First-principles data

HfSi (hafnium monosilicide) in Cmcm by DFT-r2SCAN → electronic DOS in a window of about ±0.4 eV centered on the Fermi energy 0.304 states/eV per atom
ZrZn₄Sb₂As₂ in P4/mmm, (001) biaxial strain, ε = +3% by DFT-PBEsol → calculated bandgap energy 0.00 eV
LaYO3 in P3m1 by DFT-PBEsol → static relative permittivity 21.7; vs experiment: LaYO3 (Pnma): static permittivity = 29 (film, La2O3 and Y2O3 combined 1:1)
Fe3Ge in Pm-3m by DFT-r2SCAN (remark: doubtful) → lowest optical phonon frequency at Γ (imaginary shown as negative) 192.5 cm^-1
SnSSe in P63mc by DFT-r2SCAN → electronic DOS in a window of about ±0.2 eV centered on the Fermi energy 0.334 states/eV per atom
ZnTe (zinc telluride) in F4̄3m by PET-OMAD-S (machine-learned potential) → average volume per atom 28.0 Å^3/atom; vs experiment: volume = 28.22 Å³/atom (diffraction)
hcp Ag in P63/mmc, -3.6% biaxial strain in the (0001) plane, other dimensions held by DFT-PBE (remark: without LO-TO splitting) → highest phonon wavenumber at q = 0 (without LO–TO splitting) 177 cm^-1
GeBi₂As₂I₂ in R3̄m by rev-vdW-DF2 → calculated minimum direct energy gap 0.170 eV
wurtzite indium mononitride in P6₃mc by DFT-PBEsol (remark: without LO-TO splitting) → highest phonon wavenumber at q = 0 (without LO–TO splitting) 562 cm^-1; vs experiment: InN (F-43m): highest zone-centre phonon = 457 cm⁻¹ (film, Raman scattering)
Al₃AsSb₂ in P3m1, [0001]–[11̄00] shear strain: +3% by GW (G₀W₀@LDA) → calculated bandgap energy 0.72 eV
GaInPAs in R3m by SCAN (remark: doubtful: it includes the strain energy of another functional's geometry) → formation energy -0.37 eV/atom
PtSe in P6₃/mmc by DFT-PBEsol → electronic DOS in a window of about ±0.2 eV centered on the Fermi energy 0.552 states/eV per atom, energy per atom referenced to the P42/m structure 205.1 meV/atom
Zn₂SrBaO₂S₂ in Amm2, -2.25% biaxial strain in (001), no Poisson relaxation by DFT-PBEsol → conduction-band effective mass 0.42 m_e
cubic strontium tin oxide, at 4 GPa by GW (G₀W₀@PBE) → calculated bandgap energy 3.39 eV; vs experiment: SrSnO3 (orthorhombic, Pnma) at ambient pressure: optical gap = 3.88 eV (powder, UV-Vis reflectance)
CaSnF6 in R-3 by HSE06@PBE → calculated bandgap energy 7.73 eV
cinnabar-type cadmium(II) telluride by MACE-MPA-0 (machine-learned potential) → average volume per atom 32.2 Å^3/atom; vs experiment: CdTe (F-43m): volume = 34.01 Å³/atom (diffraction)
oP10-chromium tetraboride by DFT-PBEsol → electronic DOS in a window of about ±0.4 eV centered on the Fermi energy 0.118 states/eV per atom
GdAlO₃ (gadolinium orthoaluminate) in Pm3̄m by DFT-PBE → magnetization M 1.40 μB/atom
MgZn in Pm-3m by DFT-PBEsol → lattice parameter a 3.256 Å, mass density 4.316 g/cm3, mean nearest-neighbour distance 2.819 Å, shortest Mg–X distance (X in the first shell) 2.819 Å, largest Mg–ligand distance in the first coordination shell 2.819 Å
CuTe, sheet by DFT-r2SCAN (remark: doubtful) → electronic DOS in a window of about ±0.2 eV centered on the Fermi energy 0.304 states/eV per atom
Bi₄NiCr₃ in P3̄m1 by LAK (remark: doubtful: it includes the strain energy of another functional's geometry) → formation energy 0.26 eV/atom
SrLi₄Se₂Br₂ in P4/mmm by SevenNet-0+D3(BJ) (machine-learned potential) → C44 8.36 GPa
Sn4S5Te3 in Cm, +3% biaxial strain in the (100) plane by PBE+D3(BJ) → electronic DOS in a window of about ±0.4 eV centered on the Fermi energy 0.240 states/eV per atom, strain energy per atom 14.12 meV/atom, mean in-plane normal stress in the tension-positive convention 2.761 GPa
Li₃Bi (trilithium bismuthide) in P6₃/mmc by DFT-PBEsol → lowest optical phonon frequency at Γ (imaginary shown as negative) 38.03 cm^-1
Na₂H₂OS in Pm, ε_[001] = +1.6%, uniaxial by DFT-PBEsol → average volume per atom 13.9 Å^3/atom
Al₂Zr₄CN in P312 by DFT-PBEsol → average volume per atom 16.5 Å^3/atom
NbWSrKO₆ in F4̄3m by PET-OMat-S (machine-learned potential) → lowest optical phonon frequency at Γ (imaginary shown as negative) 24.00 cm^-1
Ti (titanium) in Fm3̄m by DFT-PBE → electronic DOS in a window of about ±0.2 eV centered on the Fermi energy 1.721 states/eV per atom, mean Fermi speed 3.361 10⁵ m/s, shear modulus (VRH average) 31.88 GPa, VRH Young's modulus 87.05 GPa, C11 125.7 GPa, C12 98.63 GPa; vs experiment: Ti (P63/mmc): shear modulus = 44.8 GPa (polycrystal, 298 K); Ti (hcp, P63/mmc): Young's modulus = 116 GPa
Ru₂LaNaO₆ in P4/mmm by DFT-PBE → electronic DOS in a window of about ±0.2 eV centered on the Fermi energy 0.696 states/eV per atom, spin polarisation of the electronic states near the Fermi level 11.41 %, largest local spin magnetic moment μ_spin 0.346 μ_B
Cd₂SSe in Cm, Cm chemical order, 56% hetero-pairs by DFT-PBE → relative energy vs. the Cm ordering with 44% heteroatomic pairs -1.695 meV/atom
AlGa₄As₃Sb₂ in Cm, +1.6% biaxial strain in (001), no Poisson relaxation by DFT-PBE → calculated bandgap energy 0.00 eV
AlScGa₄N₆ in Cm, ε_[001] = -2.4%, uniaxial by DFT-PBE → conduction-band effective mass 0.21 m_e